First-principles data

compound, symmetry, system, method, remark, total magnetic moment per atom [μB per atom], experiment
GdYSb2, #166, -, PBEsol+U, -, 1.75, -
NiFe, #221, -, PBE, -, 1.75, "Fe0.5Ni0.5 (alloy, Fm-3m): saturation moment per atom = 1.65 μB (magnetisation)"
Co2Al3, #166, -, PBEsol, -, 0.22, -
bcc Fe, #229, -, r2SCAN, -, 2.71, saturation moment per atom = 2.2 μB (bulk)
CsFeHfF7, Cmcm, -, PBE+U, -, 0.40, -
NdVO3, #221, at 1.5 GPa, r2SCAN+rVV10, -, 1.00, -
CoVAs2, #31, -, r2SCAN, -, 0.52, -
Cr2Se3, R-3, -, PBEsol, -, 0.00, -
lacunar spinel V4GeS8, -, -, RPBE, -, 0.30, -
La2NiSnO6, #14, -, r2SCANh, -, 0.20, -
NaAg2MnF6, #14, -, PBE+U, -, 0.40, -
Fe2SbPSe6, -, "sheet, +1.5% biaxial strain in its plane", PBEsol, -, 0.18, -
MgCo4O5, #82, -, PBEsol, -, 1.20, -
ErNbInC, P63mc, -, r2SCAN, -, 0.75, -
Fe3Li3Se4, #8, "-4.5% biaxial strain in the (001) plane, other dimensions held", PBEsol, -, 0.31, -
Ge2MoCrS6, -, sheet, PBE, not the ground state, 0.55, -
PdFe, R-3m, -, PBE, not the ground state, 0.00, "PdFe (disordered fcc, Fm-3m): saturation moment per atom = 1.5 μB (298 K, atomically disordered)"
V2O2Se, #109, -, PBEsol, -, 0.48, -
Nb3Cr2N5, C2/m, -, r2SCAN, -, 0.56, -
Fe6HgO8, #225, -, r2SCAN, -, 1.47, -
LaNiAuTl4, Pnma, -, PBE, -, 0.00, -
YCrO3, #167, -1% biaxial strain in the (0001) plane, LDA, -, 0.00, -
FeCo5, #164, -, PBEsol, -, 1.77, -
CaIrO3, #63, at 8 GPa, PBEsol, doubtful, 0.10, "CaIrO3 (Cmcm) at ambient pressure: saturation moment per atom = 0.008 μB (polycrystal, 5 K, SQUID magnetometry)"
FeCo2, #187, -, PBEsol, "doubtful: the run may have ended in a false, metastable or unconverged electronic or spin state", 1.46, -
HfZr2VN4, #25, -, LDA, -, 0.10, -
SrFe2HfO6, #155, -, r2SCAN, -, 1.00, -
PbVNAs, #156, -, r2SCAN+rVV10, -, 0.31, -
Gd2AuCd11, #26, -, PBE+U, -, 0.00, -
FeLa2BiO6, #148, +1.6% uniaxial strain along [1-100], r2SCAN, -, 0.50, -
MoZrTaSe6, -, freestanding sheet, r2SCAN, -, 0.25, -
Pb2BiVO6, #123, at 6 GPa, rev-vdW-DF2, not the ground state, 0.11, -